First-principles data

In the lab, CuCa2O2Cl2 (I4/mmm) shows a volume of 15.99 Å³/atom (diffraction).
Q: What does MACE-MPA-0 (machine-learned potential) give for tetragonal CuCa2O2Cl2 (I4/mmm)?
A: The mean atomic volume is 16.9 Å³/atom.

Q: What does PET-OMat-S (machine-learned potential) give for triclinic intermetallic Zr5W (P-1)?
A: The mean atomic volume is 21.9 Å³/atom.

Task: estimate the PBEsol result for Mg substituting for Ta in Ta2Si (I4/mcm) (1 in 16).
Answer: density of states within about 0.4 eV of the Fermi energy 0.567 states/eV per atom

Task: estimate the HSE06 result for a (11-20)-oriented surface of rhombohedral potassium samarium sulfide (KSmS2) (R-3m) (t_film = 4.1 Å).
Answer: IP 5.47 eV

Experimentally, MgLiN (alloy, Fm-3m) has a band gap of 3.2 eV (photoacoustic spectroscopy).
Q: What does evGW0@r²SCAN give for alpha-MgLiN (F-43m)?
A: The calculated lowest direct bandgap is 4.166 eV.

Q: What does SOGGA11-X give for Mn on the Si site in orthorhombic Si2CN4 (Aea2) (Mn doping level: 12.5%)?
A: The calculated largest Eg near the Fermi energy is 3.776 eV, the calculated HOMO-LUMO gap is 3.776 eV, the M_tot per cell is 3 μB and the maximum site-projected spin moment is 3.012 μB.

Task: estimate the HSE06 result for Ta on the Cu site in delafossite AlCuO2 (R-3m) (Ta doping level: 11.1%) (remark: doubtful).
Answer: calculated largest Eg near the Fermi energy 1.083 eV

Q: What does HISS give for orthorhombic Ca3SO5 (Imm2)?
A: The electron effective mass is 0.56 mₑ.

Task: estimate the HSE06 result for a neutral Si-site vacancy (next to 5 Mo, 1 Si and 3 Zr) in monoclinic zirconium molybdenum silicide (Zr2Mo3Si4) (P2_1/c) (36 atoms per supercell).
Answer: density of states within about 0.4 eV of the Fermi energy 0.435 states/eV per atom

Q: What does HISS give for monoclinic ZrKSe2F (P2_1/m) (remark: doubtful)?
A: The electron effective mass is 0.71 mₑ.

Task: estimate the HSE06 result for S on the As site (site 2 of 2) in monoclinic In4P2AsSb (Cm) (sublattice concentration 1/4).
Answer: substitutional energy 0.23 eV

Q: What does LDA give for Al on the Ga site in tetragonal intermetallic BaMgZnGa2 (I-4m2) (Al doping level: 10%)?
A: The density of states within about 0.4 eV of the Fermi energy is 0.482 states/eV per atom.

Task: estimate the HSE06 result for a hexagonal intermetallic Y3Pd2Sn3(10-10) slab (P-62m) (t_film = 19.6 Å) (remark: doubtful).
Answer: density of states within about 0.2 eV of the Fermi energy 0.504 states/eV per atom

Q: What does HSE06 give for a neutral Ti-on-Hf antisite in HfZrTi3N5 (I4mm) (50-atom cell)?
A: The density of states within about 0.4 eV of the Fermi energy is 0.336 states/eV per atom.

Q: What does HSE06 give for Zn on the Ga site in tetragonal Ga2Se2Te (I4_1md) (sublattice concentration 1/16) (remark: doubtful)?
A: The M_tot per cell is 1 μB.

Task: estimate the r2SCAN result for Sn on the Al site in orthorhombic intermetallic Hf3Ti3Al2 (Pmmm) (sublattice concentration 1/8).
Answer: density of states within about 0.4 eV of the Fermi energy 0.980 states/eV per atom

Task: estimate the r2SCAN result for an orthorhombic intermetallic Fe5Pt4Ni(110) slab (Pmmm) (t_film = 6.5 Å) (remark: doubtful: it includes the strain energy of another functional's geometry).
Answer: E_surf 1.92 J/m^2

Q: What does r2SCAN give for BaIrPtS2O4 (C2)?
A: The mean atomic volume is 17.8 Å³/atom.

Q: What does HISS give for a (110)-oriented surface of tetragonal tungsten chromium boride (WCrB2) (I4_1md) (t_film = 6.4 Å)?
A: The electron work function is 4.90 eV.

Task: estimate the r²SCAN+rVV10 result for the (010) surface of Ti2RuCoSi2 (Pmn21) (12.2 Å film).
Answer: E_surf 3.02 J/m^2

Q: What does PBEsol give for Pd on the Pt site (next to 3 Ni and 9 Pt) in rhombohedral intermetallic Co3Pt3Ni (R3m) (Pd doping level: 8.33%)?
A: The unit-cell parameter a is 2.644 Å, the lattice parameter c is 44.17 Å, the average bond length at the dopant site (12 nearest neighbors) is 2.694 Å and the volumetric strain based on volume per atom is -0.246 %.

Task: estimate the LDA result for a (10-11)-oriented surface of rhombohedral nickel germanide (Ni3Ge2) (R-3m) (t_film = 8.3 Å).
Answer: electron work function 4.63 eV

Task: estimate the LDA result for a neutral C interstitial in Ti3B2 (P4/mbm) (30-atom cell).
Answer: density of states within about 0.4 eV of the Fermi energy 0.874 states/eV per atom

Task: estimate the r2SCAN result for a neutral Mg-site vacancy in rhombohedral intermetallic CaMg2Pt9 (R-3m) (36 atoms per supercell).
Answer: density of states within about 0.4 eV of the Fermi energy 0.566 states/eV per atom